Calculated properties

With PET-OMat-S (machine-learned potential), we obtain for chalcopyrite CuBSe<sub>2</sub> ((100) biaxial strain, ε<sub>∥</sub> = -4.5%, ε<sub>⊥</sub> = 0) (remark: without LO-TO splitting) a highest-frequency Γ mode without LO–TO splitting of 636 cm⁻¹.
Calculations on TaMoN in P4/nmm, #129 with HSE06 hybrid DFT (remark: without LO-TO splitting) yield a highest-frequency Γ mode without LO–TO splitting of 618 cm⁻¹.
With r2SCAN meta-GGA, we obtain for monoclinic copper germanium sulfide in Cc, #9 (uniaxial strain ε = +0.8% along [001]) (remark: without LO-TO splitting) a highest-frequency Γ mode without LO–TO splitting of 396 cm⁻¹.
Calculations on TiPd<sub>7</sub> in I4/mmm, #139 (+1.2% biaxial strain parallel to (100)) with DFT (PBEsol) (remark: without LO-TO splitting) yield a highest-frequency Γ mode without LO–TO splitting of 225 cm⁻¹.
Calculations on Rh8PdPt in P4/m with DFT (PBEsol) (remark: without LO-TO splitting) yield a highest-frequency Γ mode without LO–TO splitting of 238 cm⁻¹.
Calculations on PbCdSe<sub>2</sub> in R-3m, #166 (uniaxial strain ε = +2% along [0001]) with r2SCAN meta-GGA (remark: without LO-TO splitting) yield a highest-frequency Γ mode without LO–TO splitting of 154 cm⁻¹.
With r2SCAN meta-GGA, we obtain for Al3PSb2 in I-4m2 (at 6 GPa) (remark: without LO-TO splitting) a highest-frequency Γ mode without LO–TO splitting of 418 cm⁻¹.
With DFT (PBEsol), we obtain for rubidium magnesium chloride in Pm-3m, #221 (+0.5% biaxial strain parallel to (110)) (remark: without LO-TO splitting) a highest-frequency Γ mode without LO–TO splitting of 275 cm⁻¹.
With r2SCAN meta-GGA, we obtain for Cu<sub>2</sub>PtAl<sub>3</sub> in Cmmm, #65 (remark: without LO-TO splitting) a highest-frequency Γ mode without LO–TO splitting of 354 cm⁻¹.
With MACE-MPA-0 (machine-learned potential), we obtain for Be<sub>2</sub>Mg<sub>3</sub>Se<sub>5</sub> in R3m, #160 (remark: without LO-TO splitting) a highest-frequency Γ mode without LO–TO splitting of 545 cm⁻¹.
Calculations on δ-Sb<sub>2</sub>Te (uniaxial strain ε = -1.6% along [1-100]) with r²SCAN+D3(BJ) (remark: without LO-TO splitting) yield a highest-frequency Γ mode without LO–TO splitting of 178 cm⁻¹. Experiment gives Sb2Te (P-3m1) a highest zone-centre phonon of 162 cm⁻¹ (film, Raman at room temperature).
Calculations on BaLaNi<sub>2</sub>P<sub>2</sub> in P-3m1, #164 (at the lattice parameters of BaLaNi<sub>2</sub>As<sub>2</sub>) with HSE06 hybrid DFT (remark: without LO-TO splitting) yield a highest-frequency Γ mode without LO–TO splitting of 228 cm⁻¹.